r2SCAN+U gives MgV2Si4O10(OH)F (P-1) a ΔEf of -2.85 eV atom⁻¹. r²SCAN predicts that GaMnFe2 (P4/nmm, no. 129) has a ΔEf of 0.04 eV atom⁻¹. r2SCAN+rVV10 predicts that Ag2Rb13P5 (P-3m1, no. 164) has a ΔEf of -0.34 eV atom⁻¹. HSE gives Ca3La2Si4B4O20 (P-1) a ΔEf of -3.02 eV atom⁻¹. r²SCAN predicts that columbite-type MgV2O6 (Pbcn) has a ΔEf of -2.65 eV atom⁻¹. As measured, MgV2O6 (C2/m) has a formation enthalpy of -2208.3 kJ/mol (298 K). r²SCAN gives Sm3InS6 (Pnnm) a ΔEf of -2.01 eV atom⁻¹. r²SCAN gives Sc3Ti5SbO16 (C2/m) (no spin) a ΔEf of -3.25 eV atom⁻¹. r²SCAN predicts that IrLa5S4 (I4/m, no. 87) has a ΔEf of -2.09 eV atom⁻¹. r²SCAN predicts that C15 ZrCo2 (Fd-3m) has a ΔEf of -0.21 eV atom⁻¹. When it is measured, the formation enthalpy is -107 kJ/mol, or -0.371 eV/atom (298 K, direct synthesis calorimetry). HSE06+D3 predicts that CuAgSrSiSe4 (I-4, no. 82) has a ΔEf of -0.89 eV atom⁻¹. r2SCAN+rVV10 predicts that Ga2Ge2SeS (R3m) has a ΔEf of -0.45 eV atom⁻¹. r²SCAN predicts that Cu2Ca8O9 (C2/m, no. 12) has a ΔEf of -2.75 eV atom⁻¹. r²SCAN gives In4Ba5Se3 (I4/mmm, no. 139) a ΔEf of -1.47 eV atom⁻¹. r2SCAN+U predicts that Mg6BiYO9 (P21/m, no. 11) has a ΔEf of -2.83 eV atom⁻¹. r²SCAN gives Tm2BaO4 (P-6, no. 174) a ΔEf of -3.63 eV atom⁻¹. r2SCAN+rVV10 gives cubic mercuric fluoride a ΔEf of -1.65 eV atom⁻¹. In experiments on HgF2 (Fm-3m), the formation enthalpy is -422.6 kJ/mol (cubic, 298 K). r2SCAN+rVV10 gives lanthanum oxide (R-3c, no. 167) a ΔEf of -3.69 eV atom⁻¹. As measured, La2O3 (A-type, P-3m1) has a formation enthalpy of -1794 kJ/mol. r2SCAN+U predicts that SnTiO3 (I4/m, no. 87) has a ΔEf of -2.51 eV atom⁻¹. r²SCAN predicts that SnPtTb2 (P21/m, no. 11) has a ΔEf of -1.13 eV atom⁻¹. r²SCAN gives MnScHf3N5 (Cm) a ΔEf of -1.76 eV atom⁻¹. r²SCAN predicts that LuY9Co8Al6 (Pm) has a ΔEf of -0.26 eV atom⁻¹. r²SCAN gives Zn3K2H8 (P4bm, no. 100) a ΔEf of -0.15 eV atom⁻¹. r2SCAN+rVV10 predicts that La3SbP2 (Immm, no. 71) has a ΔEf of -1.67 eV atom⁻¹. r²SCAN gives Al5Ga3Ge6SiAs9 (Cm, no. 8) a ΔEf of -0.31 eV atom⁻¹.